| crystal | symmetry | case | experimental value | functional | result |
|---|---|---|---|---|---|
| cubic PbTiO₃ | Pm3̄m | at p = 4 GPa | PbTiO3 (P4mm) at ambient pressure: volume = 12.62 Å³/atom (298 K, diffraction) | DFT-PBE | cell volume per atom 12 Å³ per atom |
| Zr₃CrN₄ | Pm3̄m | - | - | DFT-PBEsol | mass density 7.030 g/cm^3; nearest-neighbor distance averaged over all atoms 2.242 angstrom; lattice constant a 4.484 angstrom; mean bond length between the Cr site and its 6 nearest neighbours 2.242 angstrom |